{"formula": "Li2SnSTe2", "sg": "P3m1", "xc": "rev-vdW-DF2", "energy of formation [eV/atom]": -0.63}
{"formula": "CuHg2BS4", "sg": "I-4", "xc": "vdW-DF3-opt1", "energy of formation [eV/atom]": -0.33}
{"formula": "BaLiIn3", "sg": "I-4m2", "xc": "PBEsol", "energy of formation [eV/atom]": -0.41}
{"formula": "WPt3", "sg": "I4/mmm", "xc": "PBEsol", "energy of formation [eV/atom]": -0.28}
{"formula": "In2GaAl2P5", "sg": "I-4m2", "xc": "vdW-DF-cx", "remark": "doubtful: it includes the strain energy of another functional's geometry", "energy of formation [eV/atom]": -0.37}
{"formula": "Cs2Na2HfTe4", "sg": "C222", "xc": "r2SCAN+D3(BJ)", "energy of formation [eV/atom]": -1.18}
{"formula": "ZrNb2Al2", "sg": "P4/mbm", "xc": "vdW-DF2", "energy of formation [eV/atom]": -0.35}
{"formula": "SrNiGe3", "sg": "I4mm", "xc": "PBEsol", "energy of formation [eV/atom]": -0.53}
{"formula": "LiScNiSi", "sg": "F-43m", "xc": "rev-vdW-DF2", "energy of formation [eV/atom]": -0.66}
{"formula": "LiLuSTe", "sg": "P3m1", "xc": "r²SCAN", "energy of formation [eV/atom]": -1.75}
{"formula": "SbAsTe2Se", "sg": "Cm", "xc": "r2SCAN+D3(BJ)", "energy of formation [eV/atom]": -0.09}
{"formula": "NbOIBr", "sg": "P1", "xc": "r2SCAN+D3(BJ)", "energy of formation [eV/atom]": -1.76}
{"formula": "YAuTe2", "sg": "R-3m", "xc": "PBEsol", "energy of formation [eV/atom]": -0.70}
{"formula": "Ga2AlN2P", "sg": "P3m1", "xc": "MS-PBEl", "energy of formation [eV/atom]": -0.43}
{"formula": "WNi2Al", "sg": "P6_3/mmc", "xc": "OFR2", "energy of formation [eV/atom]": -0.17}
{"formula": "KZn2Cd2As3", "sg": "R-3m", "xc": "LDA", "energy of formation [eV/atom]": -0.16}
{"formula": "ScNi2Al", "sg": "P4/mmm", "xc": "LDA", "remark": "doubtful: it includes the strain energy of another functional's geometry", "energy of formation [eV/atom]": -0.56}
{"formula": "In2NAs", "sg": "Pmc2_1", "xc": "r²SCAN", "energy of formation [eV/atom]": -0.10}
{"formula": "Sn2CdS2Se", "sg": "P3m1", "xc": "N12", "energy of formation [eV/atom]": -0.36}
{"formula": "TiWC2", "sg": "R3m", "xc": "SevenNet-0 (machine-learned potential)", "energy of formation [eV/atom]": -0.46}
{"formula": "K2LiIrBr6", "sg": "P-3m1", "xc": "PBEsol", "energy of formation [eV/atom]": -1.25}
{"formula": "MgHf2B6", "sg": "P6/mmm", "xc": "MS-B86bl", "energy of formation [eV/atom]": -0.71}
{"formula": "TaVCo2Sb2", "sg": "P-4m2", "xc": "MACE-MPA-0 (machine-learned potential)", "energy of formation [eV/atom]": -0.17}
{"formula": "La2Ni3Ge", "sg": "R-3m", "xc": "r²SCAN", "energy of formation [eV/atom]": -0.38}
{"formula": "MoNb5N6", "sg": "P-62m", "xc": "PET-OMat-S (machine-learned potential)", "energy of formation [eV/atom]": -0.93}
{"formula": "OsPdP", "sg": "F-43m", "xc": "r2SCAN+SOC", "energy of formation [eV/atom]": -0.21}
{"formula": "wadsleyite (Mg2SiO4)", "sg": "Imma", "xc": "optPBE-vdW", "remark": "doubtful: it includes the strain energy of another functional's geometry", "energy of formation [eV/atom]": -3.02, "measured": "formation enthalpy = -2147 kJ/mol (powder, 298 K, drop-solution calorimetry)"}
{"formula": "AsTe", "sg": "I4/mmm", "xc": "PBEsol", "energy of formation [eV/atom]": 0.07}
{"formula": "HgN2", "sg": "C2/m", "xc": "RPA@r2SCAN", "energy of formation [eV/atom]": 0.05}
{"formula": "Y3IrPd2Al3", "sg": "P-62m", "xc": "HSE06", "remark": "doubtful: it includes the strain energy of another functional's geometry", "energy of formation [eV/atom]": -1.03}
{"formula": "TaPd", "sg": "P4/nmm", "xc": "r²SCAN", "energy of formation [eV/atom]": -0.38}
{"formula": "Y2AgSn", "sg": "P4/mmm", "xc": "GAM", "remark": "doubtful: it relaxed to a cell whose proportions differ from the given one's by over 8%", "energy of formation [eV/atom]": -0.38}